PET-OMAD-S (machine-learned potential) predicts that orthorhombic yttrium scandium nitride YSc4N5 (Immm) has a lowest zone-center optical phonon frequency (negative if imaginary) of 159.4 1/cm.
GGA-PBEsol predicts that monoclinic Zn2SnSiO6 (P21/c) has a calculated minimum direct energy gap of 2.153 eV.
HSE06@PBE predicts that tetragonal AlAsS2Se2 (P-4) (ε_[110] = -1%, uniaxial) has a calculated E_gap of 1.97 eV.
PW91 predicts that Ruddlesden-Popper Sr2TiO4 (I4/mmm) (+1% biaxial strain in the (110) plane) has a V/N of 14.1 Å³ per atom. Measurements on unstrained Sr2TiO4 (I4/mmm) find a volume of 13.58 Å³/atom (diffraction).
PET-OMat-S (machine-learned potential) predicts that tetragonal nickel zinc silicide Ni5Zn4Si (P4/mmm) has a V/N of 11.9 Å³ per atom.
PBE+D3(BJ) predicts that WMo2VTe8 (Pm) has a formation energy from the elements of -0.23 eV per atom.
GGA-PBEsol gives cubic hafnium niobium nitride HfNb3N4 (Pm-3m) a formation energy from the elements of -1.34 eV per atom.
GLLB-SC gives trigonal WMoS3Se (P3m1) (under biaxial strain of -3% in the (0001) plane) a calculated E_gap of 1.27 eV.
GGA-PBE predicts that L12 LaTl3 (Pm-3m) has a D(E) averaged from about 0.2 eV below to about 0.2 eV above E_F of 0.585 states/eV per atom, an avg. Fermi velocity v_F of 5.872 10⁵ m/s, a direction-averaged Drude plasma frequency of 5.372 eV and a ρ_0λ averaged over transport directions of 13.26 10⁻¹⁶ Ω m².
SCAN predicts that tetragonal silver gold nitride AgAu2N (P4/mmm) (under biaxial strain of +1% in the (001) plane) has a V/N of 19.5 Å³ per atom.
MACE-MPA-0 (machine-learned potential) predicts that trigonal AgCu2Sn intermetallic (P3m1) has an isotropic shear modulus μ (Hill approximation) of 12.24 GPa, a Young's modulus (Voigt–Reuss–Hill average) of 34.71 GPa, a C11 of 80.64 GPa, a C12 of 62.32 GPa, a C13 of 62.91 GPa and a C33 of 101.8 GPa.
LDA (VWN) gives trigonal WSnS3Se (P3m1) a calculated E_gap of 0.00 eV.
GGA-PBE gives rutile titanium dioxide (P42/mnm) (+3% biaxial strain in (001), no Poisson relaxation) a mean nearest-neighbour (NN) spacing of 1.969 Å, a shortest O–X distance (X in the first shell) of 1.969 Å and a distance from O to its farthest first-shell neighbor of 2.087 Å.
GGA-PBEsol predicts that rhombohedral ordered Sc0.5In0.5N (R-3m) (under biaxial strain of -1.6% in the (0001) plane) has a V/N of 11.6 Å³ per atom.
r2SCAN+rVV10 gives 2H-tungsten disulfide (P63/mmc) a bulk modulus B_0 of 61 GPa. In the lab, it shows a bulk modulus of 61 GPa.
PBEsol+D3(BJ) gives antiperovskite Ca3BiN (Pm-3m) a V/N of 21.9 Å³ per atom. Experimentally, it has a volume of 23.36 Å³/atom (diffraction).
GGA-PBEsol predicts that orthorhombic InGa2N2Sb (Imm2) has a lowest zone-center optical phonon frequency (negative if imaginary) of 68.14 1/cm.
PBE+D3(BJ) gives an isolated sheet of Sn3S4Se2 (in-plane uniaxial ε = +0.75%, ⊥ shortest lattice translation) an electron affinity of 5.16 eV.
DFT-LDA predicts that cubic cesium palladium gold fluoride Cs2PdAuF6 (Fm-3m) has a V/N of 16.2 Å³ per atom.
GW (G₀W₀@PBE) gives rhombohedral BTO a calculated E_gap of 4.25 eV. Experiment gives BaTiO3 (perovskite, P4mm) a band gap of 3.3 eV (approximate).
GGA-PBEsol gives trigonal ordered In0.5Ga0.5P (P3m1) a V/N of 22.7 Å³ per atom.
GGA-PBE gives orthorhombic Pb2Sn2S2TeSe (Pmm2) (under biaxial strain of +1% in the (001) plane) a unit-cell edge length a of 4.325 Å, a b-axis lattice constant of 6.216 Å, a unit-cell parameter c of 18.09 Å, a density of 6.298 g/cc, a mean nearest-neighbour (NN) spacing of 2.909 Å and a shortest Se–X distance (X in the first shell) of 3.018 Å.
r2SCAN meta-GGA predicts that rhombohedral ruthenium cobalt palladium silicide Ru2Co2PdSi10 (R3m) has a D(E) averaged from about 0.4 eV below to about 0.4 eV above E_F of 0.334 states/eV per atom.
PET-MAD-S 1.6 (machine-learned potential) gives Na4SSe (P4/mmm) (remark: without LO-TO splitting) a highest optical phonon frequency at Γ of 240 1/cm.
HSE06 hybrid DFT predicts that In2AlN3 (Immm) has a calculated minimum direct energy gap of 2.349 eV.
GGA-PBEsol gives Ga2AlN3 (Cm) (+4.5% biaxial strain in the (100) plane) a unit-cell edge length a of 11.34 Å, a b-axis lattice constant of 3.300 Å, a unit-cell parameter c of 7.831 Å, a density of 4.934 g/cc, a mean nearest-neighbour (NN) spacing of 1.943 Å and a shortest Ga–X distance (X in the first shell) of 1.967 Å.
GGA-PBE gives tetragonal RuIr intermetallic (P4/mmm) a V/N of 14.1 Å³ per atom.
PET-OMAD-S (machine-learned potential) predicts that cubic cesium thallium trichloride (Fm-3m) (ε_[111] = +1%, uniaxial) has a strain energy per atom of 0.060 meV atom⁻¹ and a tension-positive uniaxial stress of 0.044 GPa.
HSEsol predicts that rhombohedral Mn2NH (R-3m) (lattice fixed to that of Mn2NF) has a net spin moment of 2.43 Bohr magnetons per atom.
PBE+D3(BJ) predicts that trigonal Y2Bi2NCl (P3m1) has a formation energy from the elements of -0.84 eV per atom.
LAK gives orthorhombic CeNiSn intermetallic (Pnma) (initial space group Pna21) a D(E) averaged from about 0.4 eV below to about 0.4 eV above E_F of 1.597 states/eV per atom.
DFT-LDA gives cubic antiperovskite Ba3NAs (ε_[111] = +1%, uniaxial) a V/N of 30.2 Å³ per atom.